Computed values

r2SCAN gives Sc$_{5}$IrIn$_{4}$ (space group P4/mmm) (ε$_{biax}$ = -1% in the (001) plane) an average DOS within approximately ±0.2 eV of the Fermi level of 0.794 states/eV per atom, a strain energy E$_{s}$ of 0.467 meV atom⁻¹ and a mean in-plane stress σ$_{∥}$ (positive = tensile) of -0.402 GPa.
WC predicts that MgZrTe2 (space group P63/mmc) has a calculated E$_{g}$ (direct) of 0.425 eV.
LDA predicts that FeGaSn (space group Pmmm) (remark: not the ground state; doubtful) has an average DOS within approximately ±0.2 eV of the Fermi level of 0.740 states/eV per atom and an avg. Fermi velocity v$_{F}$ of 4.181 10⁵ m/s.
GLLB-SC gives Al3GaSe6 (space group Cm) (+3% biaxial strain in the (001) plane) (remark: doubtful) a m$_{e}$* of 0.35 mₑ.
LDA gives CuCo$_{3}$Au$_{3}$In$_{3}$ (space group P3m1) a calculated E$_{gap}$ of 0.00 eV.
PET-MAD-S 1.6 (machine-learned potential) predicts that Ag$_{5}$Ge (space group C2/m) has a lowest optical phonon frequency at Γ (imaginary shown as negative) of 48.86 cm^-1.
HSE06+D3 gives C$_{4}$H$_{8}$N$_{2}$S$_{2}$ (space group C2/c) a min. S–1NN distance of 1.801 Å and a first-shell S bond distance (max.) of 1.846 Å.
PBEsol predicts that HfV2WO10 (space group P4) (at 10 GPa) (remark: doubtful: two programs disagree under PBEsol) has a R(589 nm) of 24.60 % and an optical extinction coefficient at a wavelength of 193 nm of 1.670.
PBEsol predicts that ordered CdS$_{0.75}$Te$_{0.25}$ (space group Pm) has a heat of formation of -0.55 eV/atom.
r2SCAN+D3(BJ) gives C$_{7}$H$_{7}$NO$_{3}$S (space group P-1) (external pressure of 2 GPa) a mean atomic volume of 8.8 Å³/atom. Experimentally, C7H7NO3S (P-1) at ambient pressure has a volume of 10.10 Å³/atom (120 K, diffraction).
PBEsol gives In$_{4}$Al$_{3}$As$_{4}$P$_{3}$ (space group R3m) (external pressure of 1.5 GPa) a m$_{e}$* of 0.06 mₑ.
r2SCAN gives NaLiNb$_{2}$Se$_{4}$ (space group P-3m1) (remark: without LO-TO splitting) a highest optical phonon frequency at Γ of 367 cm^-1.
r2SCAN gives AlMoCo$_{10}$ (space group R-3) an average DOS within approximately ±0.4 eV of the Fermi level of 0.940 states/eV per atom, a spin polarization P close to the Fermi level of -54.02 % and a highest spin moment of any atom of 1.674 Bohr magnetons.
r2SCAN gives Zr$_{3}$Co$_{3}$Zn$_{2}$Hg (space group Amm2) (ordered Amm2 structure with 33% unlike-atom pairs) a calculated E$_{gap}$ of 0.00 eV.
LDA gives CsOsF$_{6}$ (space group R-3m) a highest spin moment of any atom of 2.018 Bohr magnetons, a c$_{11}$ of 83.05 GPa, a c$_{12}$ of 38.45 GPa, a c$_{13}$ of 18.24 GPa, a c$_{33}$ of 79.45 GPa and a c$_{44}$ of -4.19 GPa.
HISS predicts that L12 Ni$_{3}$In (+5.4% shear deformation between [110] and [001]) has a calculated E$_{gap}$ of 0.00 eV. When unstrained Ni3In (P63/mmc) is measured, the band gap is 0 eV (a metal, no gap).